DFT results

## AlIn5N6 (space group P31m, trigonal)
GGA-PBEsol results
remark: doubtful: it includes the strain energy of another functional's geometry
formation enthalpy: -0.4 eV per atom

## Co2Fe15Gd2 (space group R-3m, rhombohedral)
PBE+U results
formation enthalpy: 0.0 eV per atom

## ordered InP0.25As0.75 (space group Pmm2, orthorhombic)
r²SCAN results
remark: doubtful: it includes the strain energy of another functional's geometry
formation enthalpy: -0.4 eV per atom

## hP12-tungsten diboride
r²SCAN results
remark: doubtful: it includes the strain energy of another functional's geometry
formation enthalpy: -0.3 eV per atom

## Fe5Ni4Pt3 (space group Pm, monoclinic)
GGA-PBEsol results
formation enthalpy: -0.1 eV per atom

## low cristobalite (silica)
PBE+D3(BJ) results
remark: doubtful: it includes the strain energy of another functional's geometry
formation enthalpy: -2.8 eV per atom
expt.: formation enthalpy -908.3 kJ/mol (298 K)

## Ag3CoNa3O4 (space group P63mc, hexagonal)
PBE+U results
formation enthalpy: -0.9 eV per atom

## AlBN2 (space group P-6m2, hexagonal)
rev-vdW-DF2 results
formation enthalpy: -0.5 eV per atom

## ordered Al0.2Sc0.8N (space group R-3m, rhombohedral)
PET-OMAD-S (machine-learned potential) results
formation enthalpy: -1.9 eV per atom

## lanthanum lutetium oxide (space group P3m1, trigonal)
GGA-PBE results
formation enthalpy: -3.4 eV per atom

## double perovskite AgBa2IO6
GGA-PBE results
formation enthalpy: -1.4 eV per atom

## LuNi2Ge2 (space group I4/mmm)
PET-OMat-S (machine-learned potential) results
formation enthalpy: -0.6 eV per atom

## AlGa3N3P (space group P3m1, trigonal)
PET-MAD-S 1.6 (machine-learned potential) results
formation enthalpy: -0.7 eV per atom

## Si8V3W (space group Immm, orthorhombic)
GGA-PBEsol results
remark: doubtful: it includes the strain energy of another functional's geometry
formation enthalpy: -0.5 eV per atom

## AlB3N4 (space group Amm2)
MACE-MPA-0 (machine-learned potential) results
remark: doubtful: it includes the strain energy of another functional's geometry
formation enthalpy: -0.9 eV per atom

## ordered Ta0.5Nb0.5Sb (space group Imm2, orthorhombic)
PET-OMAD-S (machine-learned potential) results
formation enthalpy: -0.1 eV per atom